Computed values

| Formula | Space group | System | measured | Functional | Volume [Å³/atom] |
|---|---|---|---|---|---|
| cubic double perovskite Sr2MgTeO6 | - | - | - | r2SCAN meta-GGA | 12.4 |
| LaEuNi4P4 | P4/mmm | - | - | r2SCAN meta-GGA | 15.3 |
| Fe4ZrN5 | I-4 | spin polarization neglected | - | r2SCAN meta-GGA | 10.2 |
| Tl2MnPdCl6 | C2 | - | - | r²SCAN+U | 24.7 |
| CdAlSiN3 | Cc | - | - | HSEsol | 11.1 |
| BaFeTeO6 | P312 | - | - | r²SCAN+U | 14.9 |
| Hf2VO6 | P42/mnm | - | - | DFT (PBE) | 11.9 |
| Ag2SrSnSe4 | I-42m | - | - | HSE06 hybrid DFT | 27.3 |
| BaNi2P4 | C2/m | spin polarization neglected | - | r2SCAN meta-GGA | 17.7 |
| PbHfS3 | Pnma | - | volume = 23.40 Å³/atom (diffraction) | r²SCAN+rVV10 | 23.5 |
| LaEuNi2O6 | Pmc21 | - | - | DFT (PBE) | 11.3 |
| Au3AsSe3 | R3c | - | - | r²SCAN+D4 | 23.7 |
| TlRuO3 | R-3 | - | - | HSE06 hybrid DFT | 19.4 |
| YInS2 | R-3m | - | - | r²SCAN+rVV10 | 25.3 |
| laurionite (lead chloride hydroxide) | - | - | volume = 17.33 Å³/atom (diffraction) | r²SCAN+rVV10 | 17.1 |
| Zr9Ni2P4 | P4/mbm | - | volume = 17.74 Å³/atom (296 K, diffraction) | r2SCAN meta-GGA | 17.9 |